Benchmark for Li3Pr2(BO3)3 (P21/c)

Volume
- lab: 10.34 Å³/atom (diffraction)
- calculated, r2SCAN meta-GGA: 10.49 Å³/atom